Calculated properties

1. InB5P6 (Amm2): r²SCAN+D3(BJ) (remark: doubtful: it includes the strain energy of another functional's geometry) energy of formation 0.2 eV/atom
2. β-Si3N4 (P63/m), started as P63/m: PBE+D2 (remark: doubtful: it includes the strain energy of another functional's geometry) energy of formation -1.2 eV/atom; vs observed: formation enthalpy = -828 kJ/mol (powder, 298.15 K, fluorine combustion calorimetry)
3. InAlO3 (#155): DFT-PBEsol energy of formation -2.3 eV/atom
4. Mn2Ni4CdGa (#166): vdW-DF-cx (remark: doubtful: it includes the strain energy of another functional's geometry) energy of formation -0.1 eV/atom
5. KLaTi2O6 (#123), initial symmetry: Cm (No. 8): DFT-PBEsol energy of formation -3.2 eV/atom
6. SnZnTe2 (#140): SCAN (remark: doubtful: it includes the strain energy of another functional's geometry) energy of formation 0.2 eV/atom
7. magnesium metastannate (#12): DFT-PBE energy of formation -2.0 eV/atom
8. CuAl3 (Pm-3m): DFT-r2SCAN energy of formation 0.0 eV/atom
9. CoNi3Si8 (#221): DFT-PBE energy of formation -0.4 eV/atom
10. Fe5Pd (P-3m1): revTPSS (remark: doubtful: it includes the strain energy of another functional's geometry) energy of formation 0.1 eV/atom
11. HfTiSi2 (Pmmm): MACE-MPA-0 (machine-learned potential) energy of formation -0.5 eV/atom
12. Zn6S5Se (P3m1): SevenNet-0 (machine-learned potential) energy of formation -0.8 eV/atom
13. Zn7S6Se (R3m): SevenNet-l3i5 (machine-learned potential) energy of formation -0.8 eV/atom
14. ordered Zr0.125Hf0.875Si (#47): DFT-PBE (remark: doubtful: it includes the strain energy of another functional's geometry) energy of formation -0.5 eV/atom
15. wolframite-type ScTaO4 (P2/c): MACE-MPA-0+D3(BJ) (machine-learned potential) energy of formation -3.4 eV/atom
16. W4MnFeB4 (#83): SevenNet-l3i5 (machine-learned potential) energy of formation -0.4 eV/atom
17. CoNiSi2 (#123): DFT-r2SCAN (remark: doubtful: it includes the strain energy of another functional's geometry) energy of formation -0.3 eV/atom
18. LaBiRu2O6 (#146): BLYP (remark: doubtful: it includes the strain energy of another functional's geometry) energy of formation -1.6 eV/atom
19. ZrSi5C4Ge2 (P3m1): SevenNet-0 (machine-learned potential) energy of formation 0.1 eV/atom
20. Hf2Ti3NbN6 (Cm): DFT-PBE (remark: doubtful: it includes the strain energy of another functional's geometry) energy of formation -1.8 eV/atom
21. IrMoO5 (#38): DFT-PBE (remark: doubtful: it includes the strain energy of another functional's geometry) energy of formation -1.3 eV/atom
22. RuCu2Al6 (Cmcm): PET-MAD-S 1.6 (machine-learned potential) energy of formation -0.3 eV/atom
23. EuGa2P2 (#10): PBE+U energy of formation -0.7 eV/atom
24. MgS (P63mc): DFT-PBE energy of formation -1.4 eV/atom; vs observed: MgS (Fm-3m): formation enthalpy = -346 kJ/mol (298.15 K)
25. CrB-type calcium monosilicide (#63): LAK (remark: doubtful: it includes the strain energy of another functional's geometry) energy of formation -0.5 eV/atom; vs observed: formation enthalpy = -99.21 kJ/mol (powder, 298 K, Knudsen effusion mass spectrometry and microbalance)
26. BeZn5S5Te (P3m1): MACE-MPA-0 (machine-learned potential) energy of formation -0.7 eV/atom
27. cubic GeTe (Fm-3m): DFT-r2SCAN (remark: doubtful: it includes the strain energy of another functional's geometry) energy of formation 0.0 eV/atom; vs observed: GeTe (R3m): formation enthalpy = -33.4 kJ/mol (298 K)
28. Cs2RbSn3I9 (#164): DFT (LDA) energy of formation -1.2 eV/atom
29. Ag2Nb2O3Se3 (#146): DFT-PBE energy of formation -1.0 eV/atom
30. Hg2SSe (P-4m2): DFT-PBE (remark: doubtful) energy of formation -0.2 eV/atom
31. SnPtS4 (#10): PET-OMat-S+D3(BJ) (machine-learned potential) energy of formation -0.5 eV/atom
32. Li2TaNbO6 (#25): SevenNet-l3i5 (machine-learned potential) energy of formation -2.5 eV/atom